Calculations on Lu3B2N2 in R-3m with r2SCAN yield an atomic volume of 12.3 Å³/atom.

Calculations on Ga2I3 in R-3 with r²SCAN+rVV10 yield an atomic volume of 37.4 Å³/atom. In the lab, Ga2I3 (P21/c) shows a volume of 37.40 Å³/atom (diffraction).

Calculations on SrMgSi in Pnma with r2SCAN yield an atomic volume of 25.4 Å³/atom.

Calculations on elpasolite cesium silver indium chloride with rev-vdW-DF2 yield an atomic volume of 28.8 Å³/atom. Measurements on it find a volume of 28.68 Å³/atom (213 K, diffraction).

Calculations on LiSbSe2 in Cm with r2SCAN yield an atomic volume of 24.4 Å³/atom.

With PBEsol, we obtain for BaRh2Si2 in I4/mmm an atomic volume of 19.7 Å³/atom.

With PBEsol, we obtain for Li6PbSi in P3m1 an atomic volume of 16.8 Å³/atom.

Calculations on LiSr2NF2 in Immm with r2SCAN yield an atomic volume of 17.5 Å³/atom.

With HSE06+D3, we obtain for BiInTeSe2 in P63mc (spin-unpolarized) an atomic volume of 27.2 Å³/atom.

With r²SCAN+rVV10, we obtain for YCoC2 in Amm2 an atomic volume of 11.8 Å³/atom.

With r2SCAN, we obtain for BaEuSiO4 in Pnma an atomic volume of 15.6 Å³/atom.

With r²SCAN+rVV10, we obtain for GeTe3I2 in P-3m1 an atomic volume of 35.1 Å³/atom.